Simulation summary

Compound	Symmetry	Case	Theory	Remark	Result	observed
AlB2	P6/mmm	-	HSE06	-	density of states within about 0.4 eV of the Fermi level 0.109 states/eV per atom	-
CdHg5S4Te2	#156	+1% uniaxial strain along [11-20]	HISS	-	energy relative to the unstrained cell 0.172 meV/atom; uniaxial stress, positive in tension 0.466 GPa	-
Pb2SiC	#156	-	vdW-DF-cx	doubtful: it includes the strain energy of another functional's geometry	formation energy 0.63 eV per atom	-
Cu3TaS4	#215	-	HSE06	-	calculated band gap 1.47 eV	band gap 2.83 eV (powder, optical spectroscopy)
CsI	#194	-	rMGGAC	-	calculated smallest direct gap 5.273 eV	CsI (Pm-3m): band gap 6.2 eV
ZrSc2Al9	#164	-	MS-B86bl	-	volume 17.4 Å³ per atom	-
Ag3TaSe4	#215	-	DD-PBE0	-	calculated smallest direct gap 3.362 eV	-
Ti2RuZn	P4/mmm	-2% uniaxial strain along [001]	MS1	-	volume 14.7 Å³ per atom	-
GaAlB2N4	#6	-3% biaxial strain in the (010) plane	r²SCAN	-	calculated smallest direct gap 4.765 eV	-
LuIrSi3	#107	-	r²SCAN	-	density of states within about 0.2 eV of the Fermi level 0.236 states/eV per atom	-
CsLiS	#129	-	PBEsol	-	volume 25.1 Å³ per atom	-
CuNiGaAl	#99	-	SevenNet-l3i5 (machine-learned potential)	doubtful: it relaxed to a cell whose proportions differ from the given one's by over 8%	elastic constant C44 26.81 GPa; Poisson's ratio (Hill average) 0.405; longitudinal speed of sound in a polycrystal 4.924 km/s; transverse speed of sound in a polycrystal 1.966 km/s; elastic Debye temperature 282.1 K	-
FeRu2Co3Ga6	#12	-	PBEsol	-	bulk modulus 210 GPa	-
RaSrSTe	#160	+2% uniaxial strain along [0001]	PBEsol	-	static dielectric constant 13.5	-
HgZnSeS	#9	-	PET-OMAD-S (machine-learned potential)	-	formation energy -0.46 eV per atom	-
Ta2RhRu	#123	-	LDA	-	calculated band gap 0.00 eV	-
CoRh2Pt	#119	on the lattice of RuRh2Pt	HSE06	-	density of states within about 0.2 eV of the Fermi level 0.599 states/eV per atom; spin polarisation near the Fermi level 29.62 %; largest spin moment on one atom 2.486 μB	-
BaLaCd2Zn2	#164	-	r²SCAN+SOC	-	density of states within about 0.2 eV of the Fermi level 0.857 states/eV per atom	-
ScInN2	P4/nmm	-	PBEsol	-	bulk modulus 195 GPa	-
ordered In0.75Al0.25N	#215	-	PBEsol	-	volume 14.0 Å³ per atom	-
NiCu5	#187	-	HSE06	-	density of states within about 0.2 eV of the Fermi level 0.300 states/eV per atom	-
CaNiAg4	#187	-	LDA	-	density of states within about 0.2 eV of the Fermi level 0.392 states/eV per atom	-
LaNiAl3	#107	-	PBEsol	-	elastic constant C33 142.2 GPa; elastic constant C44 53.66 GPa; Drude plasma energy (mean over directions) 4.277 eV; Drude plasma energy (in the basal plane) 4.395 eV; Drude plasma energy (along c) 4.032 eV; resistivity times mean free path, ρλ (mean over directions) 13.66 10⁻¹⁶ Ω m²	-
Pb3C2Ge	#44	-	PBEsol	-	formation energy 1.15 eV per atom	-